DFT results

Q: What does WC give for TbInS2 (#166)?
A: The electronic density of states near the Fermi level (within about 0.2 eV) is 2.036 states/eV per atom, the ⟨v_F⟩ is 0.382 10⁵ m/s, the near-E_F spin polarization is -98.57 % and the largest local spin magnetic moment μ_spin is 5.882 μ_B.

Q: What does PET-OMat-S (machine-learned potential) give for NaSr2Fe2N3 (C2/c)?
A: The average volume per atom is 16 Å³/atom.

Q: What does SevenNet-0 (machine-learned potential) give for ordered Sn0.5Si0.5C (#25) (remark: doubtful: it includes the strain energy of another functional's geometry)?
A: The formation energy from the elements is 0.6 eV atom⁻¹.

Task: estimate the r2SCAN result for FeCo2Ni (#123).
Answer: electronic density of states near the Fermi level (within about 0.2 eV) 0.718 states/eV per atom, ⟨v_F⟩ 4.263 10⁵ m/s, near-E_F spin polarization -65.59 %, elastic constant C11 219.1 GPa, elastic constant C12 227.7 GPa and elastic constant C13 172.0 GPa

Task: estimate the HSE06 result for LaPdP (P63/mmc).
Answer: electronic density of states near the Fermi level (within about 0.2 eV) 0.130 states/eV per atom

As measured, unstrained KTaO3 (perovskite, Pm-3m) has an electron mass of 0.8 m_e (density-of-states, Seebeck coefficient).
Q: What does LDA give for KTaO3 (Pm-3m) (-1% biaxial strain in the (110) plane)?
A: The effective mass of electrons is 0.37 m_e.

Q: What does PBEsol+DMFT give for Ni4Pt4Cu (#139) (biaxially strained by +3% in the (110) plane)?
A: The max. long-lived d moment (PM state) is 0.398 μ_B, the maximum instantaneous local moment of a d shell is 1.051 μ_B and the m*/m_band is 1.842.

Task: estimate the DD-RSH-CAM result for C14N2H6TeSe (#1).
Answer: computed minimum vertical band gap 2.716 eV

Task: estimate the SevenNet-l3i5 (machine-learned potential) result for AgCNSe (#58) (biaxially strained by -1.2% in the (010) plane).
Answer: E_strain 0.432 meV atom⁻¹ and ⟨σ_∥⟩ (tension positive) -0.242 GPa

Q: What does rVV10 give for C6H2F4O2 (#14) (ε_biax = +3% in the (010) plane, all other strains zero) (remark: doubtful)?
A: The harmonic mean of the directional hole effective masses is 7.806 m_e.

Q: What does WC give for BaRhTeO6 (#149)?
A: The net magnetic moment μ is 0.1 μB per atom.

Q: What does PET-OMat-S (machine-learned potential) give for AgCu2Sn5 (#8) (remark: doubtful: it relaxed to a cell whose proportions differ from the given one's by over 8%)?
A: The average volume per atom is 22 Å³/atom.

Task: estimate the PBEsol result for Ga2Al5Sb7 (#160) (biaxially strained by +2% in the (0001) plane).
Answer: computed minimum vertical band gap 0.200 eV

Q: What does GFN1-xTB (tight binding) give for ordered Sn0.0625Ge0.75Si0.1875 (#6)?
A: The average volume per atom is 24 Å³/atom.

Task: estimate the r2SCAN result for Sr2Mo2CP2 (#12).
Answer: electronic density of states near the Fermi level (within about 0.2 eV) 0.641 states/eV per atom

Q: What does r2SCAN give for K2NbRuO6 (#225)?
A: The ν_H is 0.242, the longitudinal sound velocity v_l (polycrystalline) is 8.389 km/s, the speed of sound (shear waves, polycrystal) is 4.891 km/s and the elastic Debye temperature θ_D is 702.5 K.

Q: What does PET-MAD-S 1.6 (machine-learned potential) give for MoTiCSi (R3m)?
A: The compression modulus is 180 GPa.

Task: estimate the HSE06 result for ordered Cs1.5Rb0.5Se (#122).
Answer: average volume per atom 49 Å³/atom

Task: estimate the LDA result for NiAs-type titanium monoselenide (remark: without LO-TO splitting).
Answer: ω_max(Γ) 284 cm⁻¹

Experiment gives unstrained Ca3SnO (Pm-3m) a volume of 22.59 Å³/atom (diffraction).
Q: What does LDA give for antiperovskite Ca3SnO (ε_[111] = -0.75%, uniaxial)?
A: The average volume per atom is 21 Å³/atom.

Q: What does PBEsol give for Au8Pb2Sb (#12)?
A: The electronic density of states near the Fermi level (within about 0.4 eV) is 0.340 states/eV per atom.

Task: estimate the AM05 result for CdZr3Se (#63) (remark: doubtful: it includes the strain energy of another functional's geometry).
Answer: formation energy from the elements -0.5 eV atom⁻¹

Q: What does PBEsol give for Ta2W3Al2 (#166)?
A: The compression modulus is 215 GPa.

Task: estimate the PBEsol result for CsUF6 (cesium hexafluorouranate(V)) (#148).
Answer: elastic constant C44 3.07 GPa, largest local spin magnetic moment μ_spin 1.068 μ_B, ν_H 0.257, longitudinal sound velocity v_l (polycrystalline) 1.910 km/s, speed of sound (shear waves, polycrystal) 1.093 km/s and elastic Debye temperature θ_D 134.6 K

Task: estimate the r2SCAN+rVV10 result for Li2BaSiO4 (lithium barium orthosilicate) (#121) (ε_biax = +2% in the (100) plane, all other strains zero).
Answer: harmonic mean of the directional hole effective masses 1.319 m_e, E_strain 5.283 meV atom⁻¹ and ⟨σ_∥⟩ (tension positive) 3.700 GPa

Q: What does r2SCAN give for TbMnSb2 (P4/nmm) (remark: doubtful: the run may have ended in a false, metastable or unconverged electronic or spin state)?
A: The net magnetic moment μ is 1.5 μB per atom.

Task: estimate the Vashishta (force field) result for coesite (SiO2) (C2/c) (-0.8% biaxial strain in the (010) plane).
Answer: E_strain 0.507 meV atom⁻¹ and ⟨σ_∥⟩ (tension positive) -0.858 GPa

Task: estimate the PBEsol result for CrFe2Ni9 (#123).
Answer: speed of sound (shear waves, polycrystal) 3.546 km/s and elastic Debye temperature θ_D 535.5 K

Q: What does HSEsol give for ordered Cs0.5K0.5InPb (#99)?
A: The computed energy band gap is 0.0 eV.

Q: What does vdW-DF2 give for CaV4O10 (Pmm2) (spins ferromagnetic)?
A: The electronic density of states near the Fermi level (within about 0.4 eV) is 0.220 states/eV per atom, the near-E_F spin polarization is 90.03 % and the largest local spin magnetic moment μ_spin is 0.710 μ_B.

Q: What does r2SCAN give for WTi3O8 (#71) (biaxially strained by -2.4% in the (001) plane)?
A: The near-E_F spin polarization is 45.54 %, the largest local spin magnetic moment μ_spin is 0.764 μ_B, the E_strain is 25.22 meV atom⁻¹ and the ⟨σ_∥⟩ (tension positive) is -15.90 GPa.

Task: estimate the r2SCAN result for Ba2CoAl (#160) (remark: without LO-TO splitting).
Answer: ω_max(Γ) 275 cm⁻¹